C7H13InO2 (P-1): calculated and measured properties

Volume. Calculations give 9.34 Å³/atom with r2SCAN+rVV10. Measurements give 10.41 Å³/atom (293 K, diffraction).